L12 titanium trialuminide (Pm-3m, No. 221) by PBEsol+SOC → calculated band gap 0.0 eV [expt.: TiAl3 (phase not stated): band gap = 0 eV (metallic, no gap)]
WAs2 (tungsten diarsenide) (C2/m, No. 12), +2.4% isotropic strain within the (010) plane by PET-OMat-S (machine-learned potential) → lowest optical-branch frequency at the BZ center (negative for an imaginary mode) 116.9 cm^-1
CaSnSe2 (R-3m) by BEEF-vdW → volume per atom 28 A^3/atom
L12 VPd3 by SevenNet-l3i5 (machine-learned potential) → GH 66.14 GPa, E_Hill 176.6 GPa, stiffness matrix element C11 234.0 GPa, stiffness matrix element C12 150.7 GPa, stiffness matrix element C44 90.19 GPa, ν_VRH 0.335 [expt.: VPd3 (I4/mmm): shear modulus = 75.5 GPa (ultrasonic sound velocities at 10 MHz)]
Si3 Sn1 (P-3m1, No. 164) by M11 (remark: doubtful) → calculated smallest valence-to-conduction band gap at the same k-point 4.620 eV
Al1 Ga1 Sr1 Te4 (P4/nbm, No. 125) by r2SCAN+D3(BJ)-ATM (remark: doubtful) → average high-frequency dielectric constant 7.216, long-wavelength refractive index n∞ averaged over polarisation directions 2.686
Ni1 Pd1 Si4 (R-3m, No. 166) by GGA-PBEsol → ρ(300 K) 20 micro-ohm cm
breithauptite (nickel monoantimonide) (P6_3/mmc, No. 194) by r²SCAN → lowest optical-branch frequency at the BZ center (negative for an imaginary mode) 132.4 cm^-1
Ge2 Hf1 Ir1 (P4/nmm, No. 129) by HSE → lowest optical-branch frequency at the BZ center (negative for an imaginary mode) 82.48 cm^-1
Al3 As2 In1 P2 (Pmm2, No. 25) by r²SCAN → lowest optical-branch frequency at the BZ center (negative for an imaginary mode) 68.14 cm^-1, average lattice thermal conductivity at 300 K 28.13 W/m-K, direction-averaged lattice contribution to the thermal conductivity at 300 K with every element isotopically pure 28.17 W/m-K
Na2NiZnO4 (P2/m), +1.2% uniaxial strain along [100] by HSE (remark: doubtful) → calculated smallest valence-to-conduction band gap at the same k-point 1.350 eV
Eu1 H1 O1 (R-3m, No. 166), -4.5% isotropic strain within the (0001) plane by PET-OMat-S (machine-learned potential) → energy relative to the unstrained structure 38.38 meV/atom, direction-averaged in-plane stress σip (positive for tension) -10.27 GPa